Formula, Space group, Case, measured, Functional, Remark, Result
triclinic GaY3Se4S2, P1, -, -, PET-OMat-S (machine-learned potential), -, volume 25.3 Å³/atom
orthorhombic MgSiN2, Pna2_1, at 2 GPa, "MgSiN2 (wurtzite-type superstructure, orthorhombic, Pna21) at ambient pressure: band gap 5.6 eV (powder, X-ray absorption and emission spectroscopy)", PBEsol, -, calculated band gap 4.15 eV
B19 RhMo, -, "(100) biaxial strain, ε = +1%", -, SCAN, -, density of states within about 0.2 eV of the Fermi level 0.783 states/eV per atom; mean Fermi velocity 5.055 10⁵ m/s
tetragonal CoRh2Ge, I4/mmm, with the lattice vectors of Rh2CoPb, -, PBEsol, -, mean distance to the nearest neighbour 2.724 Å; mean distance from the Ge site to its 12 nearest neighbours 2.768 Å
CaInPb, P63/mmc, at 2 GPa, -, LDA+SOC, -, density of states within about 0.2 eV of the Fermi level 0.408 states/eV per atom
Rb2UBr6, Fm-3m, +1.5% biaxial strain in the (001) plane, -, PBEsol+SOC, -, magnetic moment 0.18 μB/atom
tetragonal SnMgTe2, P4/nmm, -, -, PBEsol, -, lowest optical phonon at the zone centre (negative if imaginary) 21.19 cm⁻¹; reflectance at 589 nm 60.27 %; extinction coefficient at 589 nm 3.908; refractive index at 193 nm 1.186; extinction coefficient at 193 nm 2.417
tetragonal BiNiPd6, P4/mmm, uniaxial strain ∥ [001]: -1%, -, PBEsol, -, magnetic moment 0.15 μB/atom
tetragonal WNbNaO6, P-42_1m, "(001) biaxial strain, ε = +1%", -, evGW0@r2SCAN, -, calculated band gap 4.17 eV
monoclinic NiPdFeMn, P2/m, -, -, PBEsol, not the ground state, lattice constant a 4.434 Å; lattice constant b 2.666 Å; lattice constant c 4.437 Å; density 9.156 g/cm³; mean distance to the nearest neighbour 2.587 Å; β of the conventional cell 107.4 °
SOCl2, P21/c, -, -, rev-vdW-DF2, -, volume 23.1 Å³/atom
C14H18Br2N2Pd, P-1, at 2 GPa, -, rVV10, doubtful, electron effective mass 4.83 m_e
tetragonal ordered Sr0.2Ca0.8Ag, P4/mmm, "(001) biaxial strain, ε = +0.5%", -, HISS, -, calculated band gap 0.00 eV
trigonal Ti3Sc2N4, P-3m1, "(0001) biaxial strain, ε = +1%", -, r2SCAN, -, lattice constant a 3.101 Å; lattice constant c 12.38 Å; density 4.662 g/cm³; mean distance to the nearest neighbour 2.150 Å; shortest distance from Ti to its first shell of neighbours 2.110 Å; longest distance from Ti to its first shell of neighbours 2.144 Å
orthorhombic Bi4Mg4CaBa, Cmmm, -, -, BEEF-vdW, -, density of states within about 0.2 eV of the Fermi level 0.036 states/eV per atom
monoclinic Zn5CdSTe3Se2, Pm, with the lattice vectors of MgZn5STe3Se2, -, M08-HX, -, calculated band gap 4.07 eV